## Cs3 Hf2 K1 O6 [Pmc2₁, no. 26]
Boltzmann equation in the hybrid HSE06 results
coherence (tunnelling) conductivity normalised to total κL at 300 K (HSE06 + BTE): 33.00 %
ratio of largest to smallest principal lattice thermal conductivity at 300 K from the phonon Boltzmann equation at the HSE06 level: 3.52
lattice contribution to the thermal conductivity at 300 K, minimized over direction (Boltzmann equation, HSE06 hybrid functional): 0.42 W m⁻¹ K⁻¹
mean frequency-normalised phonon linewidth at 300 K from HSE06 Boltzmann transport: 6.80 %
Tr(κph)/3 at 300 K at the HSE06 level: 0.82 W m⁻¹ K⁻¹

## gallium nitride [R3m, no. 160]
Boltzmann equation in the hybrid HSE06 results
coherence (tunnelling) conductivity normalised to total κL at 300 K (HSE06 + BTE): 0.13 %
ratio of largest to smallest principal lattice thermal conductivity at 300 K from the phonon Boltzmann equation at the HSE06 level: 1.05
lattice contribution to the thermal conductivity at 300 K, minimized over direction (Boltzmann equation, HSE06 hybrid functional): 184.78 W m⁻¹ K⁻¹
mean frequency-normalised phonon linewidth at 300 K from HSE06 Boltzmann transport: 0.17 %
Tr(κph)/3 at 300 K at the HSE06 level: 191.0 W m⁻¹ K⁻¹
observed: GaN (phase not stated): thermal conductivity = 2.3 W/(cm K) (single crystal, 298 K, freestanding, 200 um thick, steady-state four-probe)

## MgNi3O4 [I4/mmm]
Boltzmann equation in the hybrid HSE06 results
coherence (tunnelling) conductivity normalised to total κL at 300 K (HSE06 + BTE): 0.99 %
mean frequency-normalised phonon linewidth at 300 K from HSE06 Boltzmann transport: 1.31 %

## Lu1 Nd1 O6 Sc2 [Pmn2₁, no. 31]
Boltzmann equation in the hybrid HSE06 results
coherence (tunnelling) conductivity normalised to total κL at 300 K (HSE06 + BTE): 14.00 %
ratio of largest to smallest principal lattice thermal conductivity at 300 K from the phonon Boltzmann equation at the HSE06 level: 1.26
lattice contribution to the thermal conductivity at 300 K, minimized over direction (Boltzmann equation, HSE06 hybrid functional): 3.11 W m⁻¹ K⁻¹
mean frequency-normalised phonon linewidth at 300 K from HSE06 Boltzmann transport: 3.20 %
Tr(κph)/3 at 300 K at the HSE06 level: 3.5 W m⁻¹ K⁻¹

## tantalum pentoxide [Pmmn, no. 59]
Boltzmann equation in the hybrid HSE06 results
coherence (tunnelling) conductivity normalised to total κL at 300 K (HSE06 + BTE): 4.00 %
ratio of largest to smallest principal lattice thermal conductivity at 300 K from the phonon Boltzmann equation at the HSE06 level: 3.15
κL along the lowest-κL direction (HSE06, 300 K): 6.00 W m⁻¹ K⁻¹
mean frequency-normalised phonon linewidth at 300 K from HSE06 Boltzmann transport: 2.30 %
average lattice thermal conductivity at 300 K from the Boltzmann transport equation (HSE06): 12.15 W m⁻¹ K⁻¹
observed: Ta2O5 (phase not stated): thermal conductivity = 0.2 W/(m K) (thin film coating, photothermal displacement)

## Ba1 Gd2 O4 [Pnma, no. 62]
Boltzmann equation in the hybrid HSE06 results
coherence (tunnelling) conductivity normalised to total κL at 300 K (HSE06 + BTE): 10.31 %
mean fractional phonon linewidth ⟨Γ/ω⟩ at T = 300 K from HSE06: 2.9 %

## Ca1 Cu1 O6 Pt2 [C2/m, no. 12]
Boltzmann equation in the hybrid HSE06 results
coherence (tunnelling) conductivity normalised to total κL at 300 K (HSE06 + BTE): 1.33 %
mean frequency-normalised phonon linewidth at 300 K from HSE06 Boltzmann transport: 1.21 %

## nickel metavanadate [P1̄, no. 2]
Boltzmann equation in the hybrid HSE06 results
coherence (tunnelling) conductivity normalised to total κL at 300 K (HSE06 + BTE): 12.77 %
mean frequency-normalised phonon linewidth at 300 K from HSE06 Boltzmann transport: 2.04 %

## copper iron sulfide [I4̄2d, no. 122]
Boltzmann equation in the hybrid HSE06 results
coherence (tunnelling) conductivity normalised to total κL at 300 K (HSE06 + BTE): 1.00 %
mean frequency-normalised phonon linewidth at 300 K from HSE06 Boltzmann transport: 4.00 %

## B4 S7 Sn1 [Pmn2₁, no. 31]
Boltzmann equation in the hybrid HSE06 results
coherence (tunnelling) conductivity normalised to total κL at 300 K (HSE06 + BTE): 5.61 %
ratio of largest to smallest principal lattice thermal conductivity at 300 K from the phonon Boltzmann equation at the HSE06 level: 1.70
lattice contribution to the thermal conductivity at 300 K, minimized over direction (Boltzmann equation, HSE06 hybrid functional): 3.30 W m⁻¹ K⁻¹
mean frequency-normalised phonon linewidth at 300 K from HSE06 Boltzmann transport: 1.13 %
Tr(κph)/3 at 300 K at the HSE06 level: 4.8 W m⁻¹ K⁻¹

## zinc gallate spinel
Boltzmann equation in the hybrid HSE06 results
coherence (tunnelling) conductivity normalised to total κL at 300 K (HSE06 + BTE): 3.15 %
ratio of largest to smallest principal lattice thermal conductivity at 300 K from the phonon Boltzmann equation at the HSE06 level: 1.00
lattice contribution to the thermal conductivity at 300 K, minimized over direction (Boltzmann equation, HSE06 hybrid functional): 23.32 W m⁻¹ K⁻¹
mean fractional phonon linewidth ⟨Γ/ω⟩ at T = 300 K from HSE06: 1.6 %
Tr(κph)/3 at 300 K at the HSE06 level: 23.32 W m⁻¹ K⁻¹
observed: thermal conductivity = 22.1 W/(m K) (single crystal, 295 K, laser flash diffusivity)

## Ca3 Nb4 O12 Ta2 [Pmm2, no. 25]
Boltzmann equation in the hybrid HSE06 results
coherence (tunnelling) conductivity normalised to total κL at 300 K (HSE06 + BTE): 1.36 %
lattice thermal conductivity anisotropy κ_max/κ_min at 300 K (HSE06): 3.4
κL along the lowest-κL direction (HSE06, 300 K): 8.64 W m⁻¹ K⁻¹
mean fractional phonon linewidth ⟨Γ/ω⟩ at T = 300 K from HSE06: 0.5 %
average lattice thermal conductivity at 300 K from the Boltzmann transport equation (HSE06): 21.61 W m⁻¹ K⁻¹

## B4As3P [Pmn21]
Boltzmann equation in the hybrid HSE06 results
coherence (tunnelling) conductivity normalised to total κL at 300 K (HSE06 + BTE): 0.00 %
ratio of largest to smallest principal lattice thermal conductivity at 300 K from the phonon Boltzmann equation at the HSE06 level: 1.13
lattice contribution to the thermal conductivity at 300 K, minimized over direction (Boltzmann equation, HSE06 hybrid functional): 272.31 W m⁻¹ K⁻¹
mean frequency-normalised phonon linewidth at 300 K from HSE06 Boltzmann transport: 0.10 %
Tr(κph)/3 at 300 K at the HSE06 level: 288.2 W m⁻¹ K⁻¹

## Sr4BiO7 [P21]
Boltzmann equation in the hybrid HSE06 results
coherence (tunnelling) conductivity normalised to total κL at 300 K (HSE06 + BTE): 28.00 %
mean frequency-normalised phonon linewidth at 300 K from HSE06 Boltzmann transport: 4.80 %

## Au1 S2 Sb1 [P2₁/c, no. 14]
Boltzmann equation in the hybrid HSE06 results
remark: relaxed again to an a axis 7% longer than its try's
coherence (tunnelling) conductivity normalised to total κL at 300 K (HSE06 + BTE): 14.00 %
ratio of largest to smallest principal lattice thermal conductivity at 300 K from the phonon Boltzmann equation at the HSE06 level: 2.35
lattice contribution to the thermal conductivity at 300 K, minimized over direction (Boltzmann equation, HSE06 hybrid functional): 0.47 W m⁻¹ K⁻¹
mean frequency-normalised phonon linewidth at 300 K from HSE06 Boltzmann transport: 2.80 %
Tr(κph)/3 at 300 K at the HSE06 level: 0.70 W m⁻¹ K⁻¹

## SrCa(O2)2 [C2]
Boltzmann equation in the hybrid HSE06 results
coherence (tunnelling) conductivity normalised to total κL at 300 K (HSE06 + BTE): 4.21 %
ratio of largest to smallest principal lattice thermal conductivity at 300 K from the phonon Boltzmann equation at the HSE06 level: 1.25
lattice contribution to the thermal conductivity at 300 K, minimized over direction (Boltzmann equation, HSE06 hybrid functional): 4.64 W m⁻¹ K⁻¹
mean frequency-normalised phonon linewidth at 300 K from HSE06 Boltzmann transport: 2.24 %
Tr(κph)/3 at 300 K at the HSE06 level: 5.3 W m⁻¹ K⁻¹

## Al1 As4 Ga1 Hg1 Si1 [Pc, no. 7]
Boltzmann equation in the hybrid HSE06 results
coherence (tunnelling) conductivity normalised to total κL at 300 K (HSE06 + BTE): 1.33 %
ratio of largest to smallest principal lattice thermal conductivity at 300 K from the phonon Boltzmann equation at the HSE06 level: 1.32
lattice contribution to the thermal conductivity at 300 K, minimized over direction (Boltzmann equation, HSE06 hybrid functional): 5.56 W m⁻¹ K⁻¹
mean frequency-normalised phonon linewidth at 300 K from HSE06 Boltzmann transport: 0.84 %
average lattice thermal conductivity at 300 K from the Boltzmann transport equation (HSE06): 6.35 W m⁻¹ K⁻¹
orientation-averaged phonon thermal conductivity at 300 K for a crystallite size of 50 nm, calculated with the HSE06 hybrid functional: 1.9 W m⁻¹ K⁻¹

## Ag1 Cu1 In2 S4 [I4̄, no. 82]
Boltzmann equation in the hybrid HSE06 results
coherence (tunnelling) conductivity normalised to total κL at 300 K (HSE06 + BTE): 3.45 %
ratio of largest to smallest principal lattice thermal conductivity at 300 K from the phonon Boltzmann equation at the HSE06 level: 1.05
lattice contribution to the thermal conductivity at 300 K, minimized over direction (Boltzmann equation, HSE06 hybrid functional): 3.12 W m⁻¹ K⁻¹
mean frequency-normalised phonon linewidth at 300 K from HSE06 Boltzmann transport: 2.47 %
Tr(κph)/3 at 300 K at the HSE06 level: 3.2 W m⁻¹ K⁻¹